| crystal | symmetry | system | method | remark | result | expt. |
|---|---|---|---|---|---|---|
| alpha-mercury sulfide | - | (0001) plane strained biaxially by -3%, remaining dimensions unchanged | revPBE+D3(BJ) | without LO-TO splitting | highest-frequency Γ mode without LO–TO splitting 309 cm-1 | unstrained HgS (P3121): highest zone-centre phonon = 342 cm⁻¹ (Raman and infrared spectroscopy) |
| Sb2SSeTe | - | sheet, +1.5% biaxial strain in its plane | HSE06@PBE | - | calculated band gap 1.20 eV | - |
| lead iron tantalate | Fm-3m | - | PBEsol | doubtful: the run may have ended in a false, metastable or unconverged electronic or spin state | net magnetization 0.10 μB/atom | - |
| Hf2TiMoN4 | P4mm | - | LAK | - | calculated band gap 0.00 eV | - |